Crystal	Space group	System	Functional	Remark	Magnetic moment per atom [μB per atom]	observed
nickel	-	spins alternating (111) planes	r²SCAN	-	0.00	Ni (Fm-3m): saturation moment per atom = 0.616 μB (extrapolated to 0 K)
V₂WHfO₈	No. 65	spins ferromagnetic	r²SCAN	-	0.33	-
manganese diboride	No. 191	-0.8% biaxial strain in the (0001) plane	GGA-PBE	-	0.00	unstrained MnB2 (AlB2 type, P6/mmm): saturation moment per atom = 0.0833 μB (bulk magnetic measurements)
FePt	No. 221	-	r²SCAN	not the ground state	1.81	FePt (P4/mmm): saturation moment per atom = 1.7 μB (magnetization)
Cu₂Ni₂Co	No. 160	+1.5% biaxial strain in the (0001) plane	GGA-PBEsol	-	0.46	-
Bi₂VSr	No. 139	-	revPBE	-	0.74	-
VKCsF₅	No. 12	-	PBE+U	-	0.00	-
Ru₄GdSb₁₂	No. 204	-	PBE+U	-	0.41	-
GaTiLa₂O₆	No. 123	-	HSE	-	0.09	-
ReTiSe₄	No. 187	-	LAK	-	0.17	-
VNiO₃F	No. 11	-	r²SCAN	-	0.00	-
CrBr3	R-3	-1.5% biaxial strain in the (0001) plane	rev-vdW-DF2	-	0.75	unstrained CrBr3 (layered rhombohedral, R-3): saturation moment per atom = 0.75 μB (magnetization)
Mn3AlC	Pm-3m	spins ferromagnetic	GGA-PBE	-	0.78	Mn3AlC (cubic perovskite, Pm-3m): saturation moment per atom = 0.75 μB
ReVS₂Se₂	No. 156	-	PBE+D3(BJ)	-	0.04	-
ScCrO3	R3c	spins alternating (10-10) planes	PBE+U	-	0.00	-
Mn₂HfSr₃O₉	No. 164	-	PBE+U	-	0.00	-